α-GaGeTe: calculated and measured properties

Highest zone-center phonon (calculated without LO-TO splitting): calculated: r2SCAN+rVV10 297 cm⁻¹; r2SCAN meta-GGA 294 cm⁻¹; r2SCAN+D4 297 cm⁻¹ | experiment: 296 cm⁻¹ (alpha, trigonal layered, 300 K, Raman scattering)